Computed values

At the r2SCAN+U level, Ba6Ni3Sc2IrO18 (R-3m) shows an E(lowest non-FM order) − E(FM) of -36 meV per magnetic atom.
At the r²SCAN level, LaAu3C3 (Cm) shows a crystallographic density Dx of 10.31 g/cm³, an E_hull (compound itself excluded from the hull) of 45 meV per atom, a cohesive energy of 5.69 eV per atom and a DOS(EF) of 0.23 per eV per atom.
According to r2SCAN+U, V3O5 (C2/c) has an average volume per atom of 12 Å^3/atom. Measurements on it find a volume of 10.17 Å³/atom (diffraction).
According to r2SCAN+U+rVV10, Pb3TiO4 (I4/mcm) has an average volume per atom of 16 Å^3/atom.
According to r²SCAN, Ca2WAl (P2/m) has an average volume per atom of 30 Å^3/atom.
According to r2SCAN+U, LaMnF6 (P4/nmm) has an average volume per atom of 16 Å^3/atom.
According to r²SCAN, Mg2Zr (I4/mmm) has a site magnetic moment (max.) of 0.49 μ_B, a μ0M of 0.00 T, an absolute value of the spin polarization at EF of 0.00 % and an E(lowest non-FM order) − E(FM) of -8.2 meV per magnetic atom.
According to r²SCAN, Ca2RuO5 (P-1) has a formation energy per atom of -2.1 eV per atom.
At the r2SCAN+U level, Mg4VO5 (I4/m) shows a crystallographic density Dx of 3.99 g/cm³ and an E_hull (compound itself excluded from the hull) of 12 meV per atom.
According to r²SCAN, CuPt-ordered InGaP2 (R3m) has a bulk modulus K of 75 GPa.
According to r²SCAN, an AgScS2(101) slab (I4_1md) has a γ_surf of 0.4 J m-2.
According to r2SCAN+rVV10, ScAlZrSe5 (P-1) has a formation energy per atom of -1.4 eV per atom.
At the r²SCAN level, In3SbS4 (Pnma) shows an average volume per atom of 25 Å^3/atom.
According to r2SCAN+rVV10, Y2ScNi2Bi5 (C2/m) has a total magnetic moment per atom of 0.0 μB per atom.
According to r²SCAN, Mg2MnAl2 (I4/mmm) has a bulk modulus K of 64 GPa.
According to r²SCAN, Ni3Ge2 (P-6m2) (spin-restricted) has a crystallographic density Dx of 8.37 g/cm³, a cohesive energy of 4.57 eV per atom and a DOS(EF) of 0.434 per eV per atom.